Q: What does PBE give for As1 Nb1 P1 Ta1 in Cm (biaxially strained by -1.5% in the (010) plane)?
A: The cell volume per atom is 16.5 A^3/atom.

Q: What does PBEsol give for Al2 N3 Sc1 in P3m1 (biaxially strained by -1% in the (0001) plane)?
A: The cell volume per atom is 11.5 A^3/atom.

In the lab, InAs (F-43m) shows a volume of 27.79 Å³/atom (diffraction).
Task: estimate the PBEsol result for wurtzite indium(III) arsenide in P6_3mc.
Answer: cell volume per atom 28.2 A^3/atom

When Zn3TeO6 (C2/c) is measured, the volume is 11.32 Å³/atom (293 K, diffraction).
Task: estimate the PBEsol result for Zn3TeO6 in R3.
Answer: cell volume per atom 10.7 A^3/atom

Task: estimate the rigid-ion Morse (force field) result for SnSiO4 in Cmmm (-1.5% biaxial strain in the (100) plane).
Answer: cell volume per atom 9.9 A^3/atom

Experimentally, Al2O3 (C2/m) has a volume of 9.37 Å³/atom (diffraction).
Task: estimate the rigid-ion Morse (force field) result for θ-Al2O3 in C2/m.
Answer: cell volume per atom 8.9 A^3/atom

Q: What does PET-OMAD-S (machine-learned potential) give for ScBN2 in Pna21?
A: The cell volume per atom is 9.0 A^3/atom.

Q: What does PBE+D3(BJ) give for Sb3InS3Se3 in R3m?
A: The cell volume per atom is 24.6 A^3/atom.

Q: What does rev-vdW-DF2 give for B3 N2 P1 in P-6m2?
A: The cell volume per atom is 9.7 A^3/atom.

Q: What does PBE+D3(BJ) give for 1T-HfS2 in P-3m1?
A: The cell volume per atom is 21.5 A^3/atom.

Q: What does PBE give for B2 CaPd?
A: The cell volume per atom is 22.1 A^3/atom.

When CsCuBr3 (C2221) is measured, the volume is 30.98 Å³/atom (diffraction).
Task: estimate the MACE-MPA-0 (machine-learned potential) result for CsCuBr3 in P63/mmc.
Answer: cell volume per atom 32.9 A^3/atom

When Ag (P63/mmc) is measured, the volume is 18.04 Å³/atom (diffraction).
Q: What does r2SCAN give for 4H-elemental silver in P6_3/mmc?
A: The cell volume per atom is 17.3 A^3/atom.

In the lab, MnS (F-43m) shows a volume of 21.95 Å³/atom (diffraction).
Task: estimate the MACE-MPA-0 (machine-learned potential) result for manganese(II) sulfide in R-3m.
Answer: cell volume per atom 16.7 A^3/atom

When NbN (Fm-3m) is measured, the volume is 10.57 Å³/atom (diffraction).
Q: What does PBEsol give for rock-salt niobium mononitride?
A: The cell volume per atom is 10.5 A^3/atom.

Q: What does SevenNet-0 (machine-learned potential) give for Bi1 O6 Sc1 Y2 in R3?
A: The cell volume per atom is 14.7 A^3/atom.